Computed values

| Crystal | Space group | System | Functional | Remark | Result | measured |
|---|---|---|---|---|---|---|
| ordered Cs0.2Rb0.8F | No. 12 | - | PET-MAD-S 1.6+D3(BJ) (machine-learned potential) | - | modulus of rigidity (Hill average) 11.83 GPa; isotropic Young's modulus in the Voigt–Reuss–Hill (VRH) scheme 31.45 GPa; ν_VRH 0.329; polycrystalline longitudinal sound velocity 3.344 km/s; transverse elastic wave velocity in the polycrystal 1.689 km/s; Debye temperature from elastic constants 198.8 K | - |
| In2CuAsSe2 | No. 119 | - | DFT (r2SCAN) | - | mean atomic volume 26 Å3/atom | - |
| Ag2MgGeS4 | No. 121 | - | GW (G0W0@r2SCAN) | - | calculated band gap 2.2 eV | - |
| V4N | Cmmm | - | DFT (r2SCAN) | - | mass density 6.181 g/cm³; average nearest-neighbor distance 1.949 Å; lattice parameter a 6.023 Å; lattice parameter b 6.661 Å; lattice constant c 2.916 Å; mean radius of the first coordination shell around the vanadium site 1.995 Å | - |
| NiRuGe | No. 129 | - | hybrid DFT (HSE06) | - | mean atomic volume 13 Å3/atom | - |
| WHg2MgN4 | No. 121 | - | hybrid DFT (HSE06) | - | calculated band gap 1.1 eV | - |
| SnO (stannous oxide) | No. 29 | - | LDA+U | - | mean atomic volume 18 Å3/atom | SnO (P4/nmm): volume 17.48 Å³/atom (diffraction) |
| AlCuRuIr | No. 216 | - | DFT (r2SCAN) | - | mean atomic volume 13 Å3/atom | - |
| InTlCs2Br4 | No. 10 | - | MACE-MPA-0 (machine-learned potential) | - | wavenumber of the lowest-lying optical phonon at the Brillouin zone centre (negative if imaginary) -25.95 1/cm | - |
| ZnAu2Sr2Si5 | No. 38 | - | r2SCAN+SOC | - | mean density of states in a window of roughly ±0.2 eV centred on EF 0.345 states/eV per atom | - |
| BaZnOS (barium zinc oxysulfide) | No. 186 | - | SevenNet-l3i5 (machine-learned potential) | without LO-TO splitting | highest-frequency Γ mode without LO–TO splitting 560 1/cm | - |
| MnP-type palladium monosilicide | - | under biaxial strain of -1% in the (001) plane | DFT (r2SCAN) | - | longest center-to-vertex distance in the Si coordination polyhedron 2.720 Å; out-of-plane strain ε⊥ for the (001) orientation 1.035 % | - |
| MoNb2HfC4 | No. 10 | - | DFT (r2SCAN) | - | enthalpy of formation -0.6 eV/atom | - |
| HgNbI4 | No. 12 | - | rVV10 | - | mean atomic volume 37 Å3/atom | - |
| O (oxygen) | No. 63 | P = 1.5 GPa | r2SCAN+D3(BJ) | doubtful | lattice parameter a 7.246 Å; lattice parameter b 3.960 Å; average nearest-neighbor distance 1.203 Å; shortest O nearest-neighbour distance 1.203 Å; longest center-to-vertex distance in the O coordination polyhedron 1.203 Å; volumetric strain -7.501 % | - |
| ordered MoS0.5Se0.5Te | No. 6 | - | rVV10 | - | bulk modulus B 46 GPa | - |
| SnTiAl4O10 | No. 38 | - | DFT (PBEsol) | - | bulk modulus B 185 GPa | - |
| ordered Mg0.4Zn0.6S0.4Se0.2Te0.4 | No. 8 | - | DFT (PBEsol) | - | direction-averaged hole mass mh (harmonic mean) 0.515 m_0; maximum zone-centre vibrational frequency of the computational cell 347.4 1/cm; excess enthalpy over a mechanical mixture of Cm Zn5S2SeTe2 and Cm Mg5S2SeTe2 23.88 meV per atom | - |
| NbAg3S2TeSe | No. 8 | under biaxial strain of -1% in the (001) plane | DFT (PBEsol) | without LO-TO splitting | highest-frequency Γ mode without LO–TO splitting 387 1/cm | - |
| PbTl2HgBr4 | No. 12 | - | hybrid DFT (HSE06) | - | calculated Eg (direct) 2.932 eV | - |
| BaKP | No. 216 | - | hybrid DFT (HSE06) | - | electron effective mass m* 0.27 m_0 | - |
| Cu2B2S3Se | C2 | -2% biaxial strain in the (001) plane | PET-OMat-S (machine-learned potential) | - | E(ε) − E(0) 7.062 meV per atom; average in-plane stress (σxx + σyy)/2 (tensile > 0) -3.875 GPa | - |
| Ti6Sn2O | P-3m1 | - | MACE-MPA-0 (machine-learned potential) | - | bulk modulus B 137 GPa | - |
| Al2In3Ti3 | No. 189 | - | LDA (VWN) | - | mean density of states in a window of roughly ±0.2 eV centred on EF 0.875 states/eV per atom | - |
| SnLaAl | No. 139 | - | AM05 | doubtful: the average over energy may be far from the value at the Fermi level itself, and can even change the other way | mean density of states in a window of roughly ±0.2 eV centred on EF 0.620 states/eV per atom | - |
| Al2W3Ti3C4 | No. 156 | - | DFT (r2SCAN) | - | intrinsic resistivity at 300 K 84 μΩ-cm | - |
| Ge3TeSe8 | No. 166 | - | r2SCAN-L | - | mean density of states in a window of roughly ±0.4 eV centred on EF 0.248 states/eV per atom | - |
| InPtRhTi | No. 119 | - | DFT (PBEsol) | - | bulk modulus B 200 GPa | - |
| Ga2ScLa | No. 123 | uniaxially strained by +1% along [001], zero transverse strain | DFT (r2SCAN) | - | mean density of states in a window of roughly ±0.2 eV centred on EF 0.561 states/eV per atom; avg. Fermi velocity vF 4.106 10⁵ m/s; E(ε) − E(0) 0.758 meV per atom; σ (uniaxial, tension positive) 1.182 GPa | - |
| PoGa2Te4 | I4/m | - | DFT (r2SCAN) | doubtful | direction-averaged hole mass mh (harmonic mean) 1.053 m_0 | - |
| AlSCl | P3m1 | +0.5% uniaxial strain along [1-100] | HSE06+D3 | - | mean atomic volume 24 Å3/atom | - |
| Al2GaPdIr2Ti3 | No. 38 | - | DFT (PBEsol) | - | enthalpy of formation -0.8 eV/atom | - |